Computed values

When tetragonal Na2 Nb1 O6 Ta1 (P4/m, No. 83) is calculated with HSE06@PBE, the calculated band gap E_g is 3.77 eV.

When hexagonal ZrN (zirconium nitride) (P63/mmc, No. 194) is calculated with revTPSS, the calculated band gap E_g is 0.00 eV. As measured, ZrN (NaCl type, Fm-3m) has a band gap of 0 eV (a metal, no gap).

When orthorhombic Na1 Sn2 (Fmmm, No. 69) is calculated with PBE+D3(BJ), the calculated band gap E_g is 0.00 eV.

When hexagonal Mg1 O2 Zn1 (P-6m2, No. 187) is calculated with DFT-HSE06, the calculated band gap E_g is 2.95 eV. In the lab, Mg0.5Zn0.5O (alloy) shows a band gap of 4.5 eV (film, metastable solid solution).

We ran HSE06@PBE on rhombohedral Bi2Te3 (bismuth telluride) (R-3m, No. 166) ((0001)-plane biaxial strain: +2.4%) and found that its calculated band gap E_g is 0.40 eV. Measurements on unstrained Bi2Te3 (R-3m) find a band gap of 0.15 eV (300 K).

We ran HSE06@PBE on monoclinic Ge2 O8 Si1 Sn1 (Pm, No. 6) and found that its calculated band gap E_g is 3.61 eV.

When hexagonal Ge1 Ir4 Si1 (P-6m2, No. 187) is calculated with WC, the calculated band gap E_g is 0.00 eV.

When trigonal Cd4 Mg2 S3 Te3 (P3m1, No. 156) is calculated with PBE0@PBE, the calculated band gap E_g is 1.76 eV.

When monoclinic La3 O6 Y1 (Pm, No. 6) is calculated with DFT-r2SCAN, the calculated band gap E_g is 4.23 eV.

We ran mBJ on monoclinic Al2 Nb1 O8 Ta1 (Cm, No. 8) ((001)-plane biaxial strain: -0.75%) and found that its calculated band gap E_g is 4.41 eV.

When SrBiO3 (P21/c) is calculated with DFT-PBEsol, the calculated band gap E_g is 0.38 eV.

When BAlAsN (P3m1) is calculated with DFT-HSE06, the calculated band gap E_g is 1.22 eV.

When In2Ge2O7 (Fd-3m) (+3.6% biaxial strain in the (001) plane) is calculated with HSE06@PBE, the calculated band gap E_g is 2.30 eV. Experimentally, unstrained In2Ge2O7 (C2/m) has a band gap of 4.43 eV.

We ran DFT-PBE on orthorhombic Ta2O5 (tantalum pentoxide) (Pmmn, No. 59) (-1.5% axial strain in the [010] direction) and found that its calculated band gap E_g is 2.46 eV. As measured, unstrained Ta2O5 (phase not stated) has a band gap of 3.9 eV.

When monoclinic Al1 In3 N4 (Cm, No. 8) (-2.25% (010) biaxial strain, out-of-plane dimension fixed) is calculated with PW91, the calculated band gap E_g is 0.67 eV.

When trigonal Ga1 In1 N2 (P3m1, No. 156) is calculated with PBE0, the calculated band gap E_g is 1.95 eV. Experimentally, In0.5Ga0.5N (alloy, wurtzite, P63mc) has a band gap of 1.75 eV (film, 295 K, optical absorption).